Computed values

orthorhombic Ta3VSe10 (Amm2) | WC | cell volume per atom: 31.9 Å³ per atom
monoclinic TaNbC2 (Cm), -1.5% strain applied along the [100] axis | PET-MAD-S 1.6 (machine-learned potential) | cell volume per atom: 11.2 Å³ per atom
tetragonal ZrTiO4 (P-4m2) | SevenNet-l3i5 (machine-learned potential) | cell volume per atom: 10.9 Å³ per atom
trigonal SrNi2Si2O8 (P-3m1) | PBE+U | cell volume per atom: 15.5 Å³ per atom
tetragonal BaSc2SnO6 (P4/mmm) | MACE-MPA-0 (machine-learned potential) | cell volume per atom: 14.1 Å³ per atom
orthorhombic Li4ZrO4 (Cmcm) | DFT (PBEsol) | cell volume per atom: 10.6 Å³ per atom
cubic BaCdFeH6 (F-43m) | DFT (PBE) | cell volume per atom: 11.2 Å³ per atom
CuAuO2 (R-3m), at 4 GPa | DFT (PBEsol) (remark: doubtful) | cell volume per atom: 11.4 Å³ per atom
rhombohedral Li2V3NbO8 (R-3m) | MACE-MPA-0 (machine-learned potential) | cell volume per atom: 11.4 Å³ per atom
Sm2FeAl6P4 (R-3m) | DFT (PBE) | cell volume per atom: 18.7 Å³ per atom
cubic SnSi7 (P-43m) | MACE-MPA-0 (machine-learned potential) | cell volume per atom: 22.2 Å³ per atom
orthorhombic Sb2Te (Cmce), pressurized to 6 GPa | DFT (PBEsol) | cell volume per atom: 26.3 Å³ per atom
ScAlN2 (P4/mmm) | DFT (PBEsol) | cell volume per atom: 9.9 Å³ per atom
ZrMoP (P-62m), -1.6% biaxial strain in the (0001) plane | CHGNet 0.3.0 (machine-learned potential) | cell volume per atom: 16.2 Å³ per atom
orthorhombic HgZnO2 (Cmmm), +1.2% strain applied along the [100] axis | DFT (PBE) | cell volume per atom: 15.9 Å³ per atom
InGa2PBi2 (I-4m2) | DFT-LDA | cell volume per atom: 28.4 Å³ per atom
trigonal Mg4GeSiO8 (P3m1), -0.8% strain applied along the [0001] axis | PET-MAD-S 1.6 (machine-learned potential) | cell volume per atom: 10.6 Å³ per atom
CaLa3As3S (P-6m2) | MACE-MPA-0 (machine-learned potential) | cell volume per atom: 32.9 Å³ per atom
cubic RuO4, pressurized to 0.5 GPa | r2SCAN+D3(BJ) | cell volume per atom: 14.1 Å³ per atom
AuCoAs (P-62m), at 2.5 GPa | SevenNet-0 (machine-learned potential) | cell volume per atom: 15.5 Å³ per atom
rhombohedral HfZr2NbN4 (R3m), +1.5% strain applied along the [0001] axis | DFT (PBEsol) | cell volume per atom: 11.4 Å³ per atom
NiP2 (Pnnm) | PET-OMat-S (machine-learned potential) | cell volume per atom: 13.9 Å³ per atom [measured: NiP2 (C2/c): volume = 14.59 Å³/atom (diffraction)]
hexagonal GaSn (P63/mmc) | PET-OMAD-S (machine-learned potential) | cell volume per atom: 23.6 Å³ per atom
monoclinic La2Y2N3F3 (Pm) | SevenNet-l3i5+D3(BJ) (machine-learned potential) | cell volume per atom: 16.0 Å³ per atom